Calculated properties

Ba₂Ca₂Sn₂As₃P (No. 8) | HSE06 | volume 30.0 Å³ per atom
RhAsS (No. 29) | r2SCAN | volume 16.3 Å³ per atom
BaSr3S4 (P63/mmc) | PBEsol | volume 27.9 Å³ per atom
SrPdO₃ (No. 63) | r2SCAN | volume 12.3 Å³ per atom
MgFeF₄ (No. 15) | HSE06 | volume 11.4 Å³ per atom
Ag2Cu4Al (R3m) | PBEsol | volume 13.6 Å³ per atom
VIrCuGa (No. 216) | r2SCAN | volume 13.3 Å³ per atom
AgZnGaSe₃ (No. 8) | PBEsol | volume 23.7 Å³ per atom
Ag₂BiSbF₈ (No. 139) | PET-MAD-S 1.6 (machine-learned potential) | volume 14.9 Å³ per atom
CsVN2 (Fd-3m) | MACE-MPA-0 (machine-learned potential) | volume 18.5 Å³ per atom
Sn₃S₅Se (No. 8) | r²SCAN+D3(BJ) | volume 23.6 Å³ per atom
Cd₂ZnSe₃ (No. 36) | MACE-MPA-0 (machine-learned potential) | volume 27.9 Å³ per atom
BaI₂O₆ (No. 15) | HSE06 | volume 19.1 Å³ per atom
KRbSn₂SO₂ (No. 12) | r2SCAN | volume 26.5 Å³ per atom
FeMn₄CoPt₄ (No. 38) | r2SCAN (remark: doubtful) | volume 14.4 Å³ per atom
GaAl₄P₂Sb₂As (No. 5) | MACE-MPA-0 (machine-learned potential) | volume 24.5 Å³ per atom
MgBeSi₂As₄ (No. 82) | SCAN | volume 21.0 Å³ per atom
MnFe₃Al₂B₄ (No. 8) | r2SCAN | volume 9.0 Å³ per atom
CsBC₂F₈ (No. 11) | HSE06 | volume 15.7 Å³ per atom; vs lab value: volume = 15.45 Å³/atom (diffraction)
ZnCd4Se4S (I-4) | HSE06 | volume 27.0 Å³ per atom
NpSi (No. 63) | r2SCAN | volume 17.6 Å³ per atom; vs lab value: NpSi (Pnma): volume = 21.18 Å³/atom (diffraction)
W₄Ru₆NiPt (No. 1) | r2SCAN | volume 14.3 Å³ per atom
Cs2RbCr3Se6 (Cm) | HSE06 | volume 25.9 Å³ per atom
Sr₃Ga₂As₄ (No. 15) | PET-OMAD-S+D3(BJ) (machine-learned potential) | volume 25.2 Å³ per atom
Ge3Si2C3 (Fmm2) | PBEsol | volume 13.4 Å³ per atom
Cr₂Ir₃Rh₉Pd₂ (No. 42) | r2SCAN | volume 13.9 Å³ per atom
Cu2Ag4Au2Al (Cm) | r2SCAN | volume 15.8 Å³ per atom
ZrNH (F-43m) | PBEsol | volume 10.3 Å³ per atom
Zr₄SeS₇ (No. 160) | PET-OMAD-S (machine-learned potential) | volume 22.8 Å³ per atom
Hg₂SSe (No. 122) | MACE-MPA-0 (machine-learned potential) | volume 29.0 Å³ per atom
TiP4 (Cmmm) | HSE06 | volume 15.9 Å³ per atom
CaNb₂IrPt (No. 42) | HSE06 | volume 20.8 Å³ per atom